revPBE, Reuss's bound, as under hydrostatic pressure run on alpha-SnSe (Pnma) finished: B_0 = 12 GPa [measured: bulk modulus = 39.8 GPa (GeS-type orthorhombic (Phase I), powder, 300 K, EOS fit to synchrotron XRD P-V data)]
BEEF-vdW run on YbB6 (Pm-3m) finished: cell length a = 4.132 angstrom [measured: a = 4.13 Å (D2_1 (CaB6 type))]
SCAN run on LiGaS2 (Pna21) finished: formation enthalpy = -1.18 eV/atom
rev-vdW-DF2 run on brownmillerite Ca2Fe2O5 finished: atomic volume = 12.3 Å³ per atom [measured: volume = 12.46 Å³/atom (diffraction)]
PBEsol, Reuss's bound at 300 K, on the crystal relaxed again in that run on W5B21 (P63/m) finished: B_0 = 284 GPa
B3LYP run on D022 NbAl3 finished: atomic volume = 16.1 Å³ per atom
HSEsol run on Y2Fe14B (P42/mnm) finished: cell length a = 8.747 angstrom, cell parameter along the c axis = 12.093 angstrom [measured: a = 8.75, c = 12.04 Å (tetragonal, X-ray diffraction)]
mTASK run on scheelite-type CaMoO4 (I41/a), with r2SCAN cell and atomic positions finished: calculated smallest direct gap = 4.46 eV [measured: band gap = 3.79 eV (tetragonal scheelite, powder, UV-vis diffuse reflectance)]